Computed values

TiCoAl5 (P4/mmm) by HISS => average volume per atom 14.8 Å³ per atom
La2LuSnN (P4/mmm) by SCAN (remark: doubtful: it includes the strain energy of another functional's geometry) => enthalpy of formation -1.12 eV/atom
intermetallic LaIrGa5 (P4/mmm) by HSE03 => minimum optical phonon frequency ω_min at the Γ point (imaginary modes negative) 73.24 cm^-1
LiCaP (lithium calcium phosphide) (P4/nmm) by r²SCAN => average κ_L at 300 K 7.015 W m-1 K-1, in-plane (⊥ c) lattice thermal conductivity at 300 K 7.571 W m-1 K-1, κ_L along the c axis at 300 K 5.904 W m-1 K-1, isotropic average of the lattice thermal conductivity tensor at 300 K in the absence of isotopic disorder 7.255 W m-1 K-1
V6PtSi (vanadium platinum silicide) (Pm-3) by LDA => average volume per atom 12.7 Å³ per atom
Pb4S6SeTe (R3m) by HSE => calculated band gap 0.00 eV
Sc3InO (scandium indium oxide) (Pm-3m) by MACE-MPA-0 (machine-learned potential) => modulus of rigidity (Hill average) 60.65 GPa, Young's modulus (Voigt–Reuss–Hill average) 149.4 GPa, elastic stiffness c11 153.5 GPa, elastic stiffness c12 62.60 GPa, elastic stiffness c44 73.56 GPa, Poisson's ratio ν_H in the Hill approximation 0.232
As4Te3 (R-3m), at 1.5 GPa by r2SCAN+D3(BJ) => minimum optical phonon frequency ω_min at the Γ point (imaginary modes negative) 40.83 cm^-1
BiNbO4 (Cmc21), +2.25% uniaxial strain along [010], other dimensions held by HSE => calculated lowest direct bandgap 3.978 eV; vs experiment: unstrained BiNbO4 (P-1): band gap 3.36 eV (powder, diffuse reflectance)
Mg4SSeTe2 (Amm2) by HSE => calculated lowest direct bandgap 2.671 eV
Sn4Pb (I4/m) by r²SCAN (remark: doubtful) => mean density of states in a window of roughly ±0.2 eV centred on E_F 0.463 states/eV per atom
PdCuAl2 (Fm-3m) by AM05 => minimum optical phonon frequency ω_min at the Γ point (imaginary modes negative) 136.1 cm^-1
CdZnSeTe (P3m1), -1.5% biaxial strain in the (0001) plane by B3LYP => calculated band gap 1.20 eV
intermetallic Au4AgIn (C2/m) by HSE => enthalpy of formation -0.12 eV/atom
Co3PdC (cobalt palladium carbide) (Pm-3m) by r²SCAN (remark: without LO-TO splitting) => top zone-centre optical mode 629 cm^-1
Ba2SrCu3O6 (barium strontium copper oxide) (C2/m), +2.4% biaxial strain in the (100) plane by r²SCAN => unit-cell edge length a 9.153 Å, unit-cell edge length b 5.719 Å, c-axis length 6.842 Å, crystal density 6.026 g cm⁻³, avg. NN distance r_NN 2.171 Å, minimum first-shell distance around O 1.998 Å